Calculated properties

Calculations on WTi3O8 (space group Immm) with DFT (PBEsol) (remark: doubtful) yield a cell volume per atom of 11 A^3/atom. With rev-vdW-DF2, we obtain for HfPdAgAl (space group F-43m) a cell volume per atom of 17 A^3/atom. With PET-MAD-S 1.6 (machine-learned potential), we obtain for monoclinic Pb3S2Se (space group P21/m) a cell volume per atom of 28 A^3/atom. With GAM, we obtain for rhombohedral AgNiPd3Sn (space group R3m) a cell volume per atom of 17 A^3/atom. With HSE06 hybrid DFT, we obtain for monoclinic Cs2KRbSe6 (space group Cm) a cell volume per atom of 37 A^3/atom. Calculations on monoclinic Ga3AlP2As2 (space group Pm) with DFT (PBEsol) yield a cell volume per atom of 21 A^3/atom. Calculations on monoclinic PbGe3O8 (space group P2) with TM (remark: doubtful: the cell isn't fully relaxed) yield a cell volume per atom of 10 A^3/atom. Calculations on orthorhombic Hf3InP (space group Cmcm) with MACE-MPA-0 (machine-learned potential) yield a cell volume per atom of 21 A^3/atom. With HSE06 hybrid DFT, we obtain for RbNaPb2As2 (space group Cm) a cell volume per atom of 32 A^3/atom. Calculations on tetragonal BaMg2AuAg (space group I4mm) with r2SCAN+SOC yield a cell volume per atom of 26 A^3/atom. With rVV10, we obtain for rhombohedral CaGe2As2 (space group R-3m) a cell volume per atom of 24 A^3/atom. Calculations on orthorhombic GaSbO4 (space group Pnc2) with DFT (PBEsol) yield a cell volume per atom of 11 A^3/atom. With HSE06 hybrid DFT, we obtain for tetragonal Ta3Cr (space group P4/mmm) a cell volume per atom of 16 A^3/atom. With r2SCAN meta-GGA, we obtain for monoclinic Fr2Tl3I5 (space group C2/m) a cell volume per atom of 52 A^3/atom. With PET-OMAD-S+D3(BJ) (machine-learned potential), we obtain for monoclinic Rb2ScSbTe4 (space group P2/m) a cell volume per atom of 33 A^3/atom. Calculations on tetragonal In2Cu2BiSb (space group P-4m2) with r2SCAN meta-GGA yield a cell volume per atom of 23 A^3/atom. Calculations on tetragonal CuAl2Se4 (space group I-42m) with r2SCAN meta-GGA yield a cell volume per atom of 23 A^3/atom. Calculations on monoclinic ZrO2 with rigid-ion Morse (force field) yield a cell volume per atom of 12 A^3/atom. When ZrO2 (P21/c) is measured, the volume is 11.74 Å³/atom (diffraction). Calculations on monoclinic IrP2 (space group P21/c) with r2SCAN meta-GGA yield a cell volume per atom of 15 A^3/atom. With HSEsol, we obtain for tetragonal Ba2Pt2InPbGe4 (space group P4mm) a cell volume per atom of 23 A^3/atom. Calculations on triclinic Zn4Si3GeO12 (space group P-1) with MACE-MPA-0 (machine-learned potential) yield a cell volume per atom of 9 A^3/atom. Calculations on monoclinic Mn2Ag2AlS6 (space group C2/m) with PET-OMat-S (machine-learned potential) yield a cell volume per atom of 20 A^3/atom. With PET-OMAD-S (machine-learned potential), we obtain for InLaGa (space group P-62m) a cell volume per atom of 25 A^3/atom. With r2SCAN meta-GGA, we obtain for orthorhombic InGa2N3 (space group Pmn21) a cell volume per atom of 13 A^3/atom.